Simulation summary

trigonal PbGeSi2O8 (P3m1) by r2SCAN → mass density 3.045 g/cm3, average distance from each atom to its closest neighbor 1.657 Å, unit-cell edge length a 5.561 Å, cell parameter along the c axis 9.447 Å, mean bond length between the Pb site and its 4 nearest neighbours 1.981 Å
tetragonal GST124 (I-4m2) by PBE → mass density 6.095 g/cm3, average distance from each atom to its closest neighbor 3.021 Å, unit-cell edge length a 6.101 Å, cell parameter along the c axis 12.10 Å, mean bond length between the Sb site and its 6 nearest neighbours 3.058 Å [observed: GeSb2Te4 (stable, layered, R-3m): density = 6.467 g/cm³ (calculated from lattice parameters)]
trigonal Zn4S3Se (P3m1) by PBEsol → volume 20.0 Å³ per atom
monoclinic AlGaN2 (Cm), Cm-ordered, unlike-pair fraction 56% by PBE → E_f -0.93 eV per atom
tungsten disulphide, nanosheet, ε_biax = +1.2% in plane by PBE → calculated lowest direct bandgap 1.789 eV
cubic indium monosulfide (Fm-3m), constrained to the InSe lattice by PBE → electronic density of states near the Fermi level (within about 0.2 eV) 0.576 states/eV per atom, ⟨vF⟩ 6.705 10⁵ m/s, elastic constant C11 17.18 GPa, elastic constant C12 37.40 GPa, elastic constant C44 19.40 GPa
Ga5AlP6 (Cm) by PBEsol → distance from gallium to the closest atom in its first coordination shell 2.349 Å, longest Ga–X distance (X = first-shell neighbor) 2.364 Å
trigonal Zn2SeTe (P3m1), (0001) biaxial strain, ε = +3% by PBE+U → minimum optical phonon frequency ω_min at the Γ point (imaginary modes negative) 50.42 cm^-1
tetragonal TiGeO4 (P-421m), constrained to the HfGeO4 lattice by HSEsol → calculated lowest direct bandgap 2.863 eV
tetragonal TaO4 (P4/mcc) by PBEsol → E_f -1.23 eV per atom
trigonal Sc2GeSb2Se7 (P-3m1), (0001) biaxial strain, ε = +1.5% by LDA → effective mass of electrons 0.23 mₑ
trigonal VNb3Se8 (P3m1) by PBE (remark: doubtful: it includes the strain energy of another functional's geometry) → E_f -0.79 eV per atom
tetragonal Pd2BaSb2 (P4/mmm), constrained to the BaPd2As2 lattice by LDA (VWN) → calculated electronic band gap 0.00 eV
A15 IrMo3, (001) biaxial strain, ε = -1.2% by PBEsol → mass density 13.43 g/cm3, average distance from each atom to its closest neighbor 2.523 Å, distance from molybdenum to the closest atom in its first coordination shell 2.435 Å, longest Mo–X distance (X = first-shell neighbor) 3.032 Å, out-of-plane strain normal to (001) 0.839 %
Al2Se2ClBr (Pmm2), -1.2% biaxial strain in the (001) plane by r2SCAN → calculated electronic band gap 1.49 eV
tetragonal Fe2VTa (P4/mmm) by PBEsol → net spin moment 0.10 μ_B/atom
BC2O (Pmm2) by MS2 → calculated electronic band gap 0.00 eV
monoclinic InAlScYN4 (Cm), -1.2% uniaxial deformation along [001] by r2SCAN → longest Al–X distance (X = first-shell neighbor) 2.150 Å, ⟨ε⊥⟩ 0.262 %
tetragonal ZrOS (P4/nmm), +1.5% biaxial strain in the (001) plane by PBE (remark: without LO-TO splitting) → highest optical phonon frequency at Γ 529 cm^-1
GeSi2O6 (C222), +1.6% uniaxial strain along [001] by PBE (remark: doubtful: the differences between the cells may be largely numerical noise or rounding) → effective mass of electrons 0.54 mₑ
hexagonal AgSc2GeN4 (P-6m2) by PET-MAD-S 1.6 (machine-learned potential) → Voigt–Reuss–Hill shear modulus 38.63 GPa, modulus of elasticity (Hill average) 106.8 GPa, elastic constant C11 181.3 GPa, elastic constant C12 154.1 GPa, elastic constant C13 100.1 GPa, elastic constant C33 292.2 GPa
tetragonal ZnGeS2 (P4mm), constrained to the ZnSnS2 lattice by rev-vdW-DF2 (remark: doubtful) → electronic density of states near the Fermi level (within about 0.2 eV) 0.159 states/eV per atom
gallium(III) nitride, (10-10) biaxial strain, ε = +2.4% by PBE → cell parameter along the c axis 5.370 Å, mass density 5.711 g/cm3, average distance from each atom to its closest neighbor 1.976 Å, distance from gallium to the closest atom in its first coordination shell 1.976 Å, longest Ga–X distance (X = first-shell neighbor) 2.011 Å, out-of-plane strain normal to (10-10) -1.323 % [observed: unstrained GaN (hexagonal, P63mc): a = 3.189, c = 5.182 Å (300 K); unstrained GaN (wurtzite, P63mc): density = 6.1 g/cm³ (300 K)]
rhombohedral Cr2Ti2MoN5 (R3m) by PBEsol → net spin moment 0.45 μ_B/atom
rhombohedral CdB2ZrO6 (R-3), (0001) biaxial strain, ε = +2% by PBE → orientationally averaged effective hole mass (harmonic average) 1.253 mₑ, total energy per atom referenced to zero strain 6.817 meV atom⁻¹, direction-averaged in-plane stress σip (positive for tension) 5.041 GPa
Ca2TiRuO6 (P4/mmm), on the lattice of Sr2TiRuO6 by HSE06 (remark: doubtful) → maximum atom-resolved spin moment 1.143 μ_B
rhombohedral Sn2ZnMgO6 (R3), at 8 GPa by SevenNet-0 (machine-learned potential) → volume 11.2 Å³ per atom
AgPd2Sn (Pmm2) by MACE-MPA-0 (machine-learned potential) → Voigt–Reuss–Hill shear modulus 22.10 GPa, modulus of elasticity (Hill average) 61.99 GPa
monoclinic NbTa2CN2 (Pm), (100) biaxial strain, ε = -1.5% by PBE → electronic density of states near the Fermi level (within about 0.2 eV) 0.225 states/eV per atom, total energy per atom referenced to zero strain 9.802 meV atom⁻¹, direction-averaged in-plane stress σip (positive for tension) -9.085 GPa
MgAgAs-type SnAuSc, -1.5% uniaxial deformation along [001] by RPBE → volume 23.4 Å³ per atom [observed: unstrained SnAuSc (F-43m): volume = 22.04 Å³/atom (diffraction)]
tetragonal MoLaCsO5 (P4/nmm) by PBE → volume 19.5 Å³ per atom
rhombohedral Pt3InAgO8 (R3m) by MACE-MPA-0+D3(BJ) (machine-learned potential) → minimum optical phonon frequency ω_min at the Γ point (imaginary modes negative) 85.28 cm^-1